Simulation summary

In experiments on Mn3Ge (I4/mmm), a = 3.816, c = 7.261 Å (tetragonal D0_22 Heusler). Within DFT (PBEsol), Mn₃Ge (I4/mmm, no. 139) is found to have an a-axis length of 3.673 Å and a c lattice constant of 6.980 Å.